DFT results

Calculations on monoclinic Cs2Pm2ZrSe6 (space group C2/m, No. 12) with r2SCAN+rVV10 yield a mean atomic volume of 34.3 Å³/atom.

Calculations on tetragonal ScCuAu4 (space group P4/mmm, No. 123) with r²SCAN yield a mean atomic volume of 17.1 Å³/atom.

With r²SCAN, we obtain for tetragonal IrGaAl4 (space group I41/amd, No. 141) a mean atomic volume of 17.5 Å³/atom.

With r²SCAN, we obtain for monoclinic CaAl2TiO6 (space group C2/c, No. 15) a mean atomic volume of 12.5 Å³/atom.

With r²SCAN, we obtain for cubic Sr3Ru4Sn4 (space group I-43m, No. 217) a mean atomic volume of 24.3 Å³/atom.

With r²SCAN, we obtain for SrCdAsH (space group P63mc) a mean atomic volume of 22.2 Å³/atom.

With r2SCAN+rVV10, we obtain for monoclinic Cs2Li2CdCl6 (space group C2/m, No. 12) a mean atomic volume of 28.2 Å³/atom.

With r²SCAN, we obtain for orthorhombic YAg7Ga5 (space group Imm2, No. 44) a mean atomic volume of 17.5 Å³/atom.

Calculations on orthorhombic Ti6Mn5Ga (space group Immm, No. 71) with r²SCAN yield a mean atomic volume of 14.6 Å³/atom.

With r2SCAN+rVV10, we obtain for tetragonal Cs2SiCl5F (space group I4mm, No. 107) a mean atomic volume of 27.8 Å³/atom.

Calculations on BaCaPd8B2 (space group P6/mmm) with r²SCAN yield a mean atomic volume of 16.6 Å³/atom.

Experimentally, C6H15N3O7 (P21) has a volume of 8.63 Å³/atom (98 K, diffraction). Calculations on C6H15N3O7 (space group P21) with r2SCAN+rVV10 yield a mean atomic volume of 8.3 Å³/atom.